[r2SCAN+D3(BJ)] KBa₂BiO₅ [Immm, #71], (010) plane strained biaxially by -1%: average high-frequency dielectric constant = 3.909, directionally averaged long-wavelength refractive index = 1.977
[DD-r2SCANH] cinnabar (HgS) [P3221], +2% biaxial strain in the (0001) plane: theoretical smallest direct gap = 2.569 eV; vs measured: unstrained HgS (P3221): band gap 2.0 eV
[PBEsol] Ti₂AlN [R3m, #160]: N(E) within ~0.4 eV of EF = 0.446 states/eV per atom
[HISS] Sn₄GeTe₅ [I4, #79], shear strain of +2.25% between the [100] and [001] directions: theoretical smallest direct gap = 0.537 eV, strain energy per atom = -4.313 meV atom⁻¹, τ = -0.275 GPa
[PBEsol] RaAu₂Br₆ [Immm, #71]: theoretical electronic band gap = 0.00 eV
[PBEsol] Li2ZnGeTe4 [I-42m]: theoretical smallest direct gap = 0.515 eV
[LDA] AgCuO₂ [Pmmm, #47]: N(E) within ~0.2 eV of EF = 0.489 states/eV per atom, mean Fermi velocity ⟨vF⟩ = 3.449 10⁵ m/s, unscreened plasma energy averaged over polarisation directions = 3.721 eV, direction-averaged ρλ = 13.41 10⁻¹⁶ Ω m²
[HSE06] PdMn₃B₂ [Fmm2, #42]: net magnetic moment μ = 1.90 Bohr magnetons per atom
[PBEsol] InAsS [P2₁/m, #11], +2.4% [100] uniaxial strain, lateral dimensions fixed (remark: doubtful: differences from other cells or methods may come from unequal k-meshes, smearings or other settings): lowest Γ-point phonon frequency excluding acoustic modes (imaginary reported as negative) = 27.88 cm⁻¹
[PBEsol] Al₂SbBi [I4̄2d, #122]: E_f = 0.00 eV per atom
[HSEsol] TlCdF₂Cl [P4mm, #99]: theoretical electronic band gap = 3.42 eV
[MACE-MPA-0 (machine-learned potential)] YAu₅As [P4/mmm, #123]: average volume per atom = 20.6 Å3/atom
[HSE06] CaMg2Cd2 [I4/mmm]: E_f = -0.17 eV per atom
[r2SCAN] K₂RbLaI₆ [R3, #146]: E_f = -1.87 eV per atom
[SCAN+rVV10] MoRu₂Si [P4/mmm, #123]: N(E) within ~0.2 eV of EF = 0.511 states/eV per atom, mean Fermi velocity ⟨vF⟩ = 5.681 10⁵ m/s
[r2SCAN+SOC] RbCu3SSe [P3m1]: E_f = -0.56 eV per atom
[r2SCAN] wurtzite MgSe: cell length a = 4.222 angstrom, unit-cell edge length c = 6.813 angstrom, mass density = 3.261 g cm⁻³, avg. NN distance rNN = 2.574 angstrom, minimum first-shell coordination distance d_min of Mg = 2.574 angstrom, first-shell Mg bond distance (max.) = 2.581 angstrom; vs measured: a = 4.145, c = 6.723 Å (hexagonal); MgSe (phase not stated): density 4.21 g/cm³
[r2SCAN+D3(BJ)-ATM] SrCaMgN₆C₆O₆ [R3, #146]: average volume per atom = 10.2 Å3/atom
[rVV10] BiPSe₂I₂ [Pm, #6]: directionally averaged hole effective mass (harmonic mean) = 0.855 m_e
[OFR2] Hg2MnZnS2Se2 [P1]: highest spin moment of any atom = 4.258 Bohr magnetons
[optB88-vdW] PtCo₄Pd [P2/m, #10]: N(E) within ~0.2 eV of EF = 0.912 states/eV per atom, spin polarisation near the Fermi level = -61.10 %, highest spin moment of any atom = 1.763 Bohr magnetons
[HSE06] AgAlS₂ [R3̄m, #166]: theoretical electronic band gap = 2.64 eV; vs measured: AgAlS2 (chalcopyrite, I-42d): band gap 3.13 eV
[r2SCAN] W₃Mo₅ [Im3̄m, #229]: Poisson's ratio (Voigt–Reuss–Hill average) = 0.288, polycrystalline longitudinal sound velocity = 5.982 km s⁻¹, polycrystalline transverse sound velocity = 3.265 km s⁻¹, Debye temperature ΘD from the average sound velocity = 431.9 K
[PET-OMat-S (machine-learned potential)] Ag₅Ge [Amm2, #38]: average volume per atom = 17.8 Å3/atom
[LDA] cubic BaSnO3 [Pm-3m]: theoretical electronic band gap = 0.78 eV; vs measured: band gap 2.99 eV (cubic perovskite, single crystal, 300 K, optical absorption)
[LDA] Cd₂SeTe [Pmmn, #59]: E_f = -0.36 eV per atom
[r2SCAN+D3(BJ)] HfW2O8 [P-3m1], -1.6% biaxial strain in the (0001) plane: theoretical electronic band gap = 4.24 eV
[MACE-MPA-0 (machine-learned potential)] NbVTa₂ [Fm3̄m, #225]: Voigt–Reuss–Hill shear modulus = 39.22 GPa, Hill Young's modulus EH = 109.5 GPa, C11 = 249.4 GPa, C12 = 140.3 GPa, C44 = 31.38 GPa, Poisson's ratio (Voigt–Reuss–Hill average) = 0.397
[MACE-MPA-0 (machine-learned potential)] Ba₃Mg₃Pd₃ZnCd₂ [Cm, #8]: polycrystalline transverse sound velocity = 1.699 km s⁻¹, Debye temperature ΘD from the average sound velocity = 184.7 K
[PBEsol] Au5Cd [P-62m]: N(E) within ~0.2 eV of EF = 0.278 states/eV per atom, Voigt–Reuss–Hill shear modulus = 30.50 GPa, Hill Young's modulus EH = 85.91 GPa, C11 = 201.4 GPa, C12 = 142.4 GPa, C13 = 125.2 GPa
[r2SCAN] Y2Rh2Cu [Immm]: N(E) within ~0.2 eV of EF = 0.509 states/eV per atom, Voigt–Reuss–Hill shear modulus = 34.48 GPa, Hill Young's modulus EH = 94.16 GPa, Poisson's ratio (Voigt–Reuss–Hill average) = 0.365, polycrystalline longitudinal sound velocity = 4.591 km s⁻¹, polycrystalline transverse sound velocity = 2.115 km s⁻¹
[HSE06] HgSe [P3₂21, #154], uniaxial [11̄00] strain of -2.25%: lowest Γ-point phonon frequency excluding acoustic modes (imaginary reported as negative) = 28.21 cm⁻¹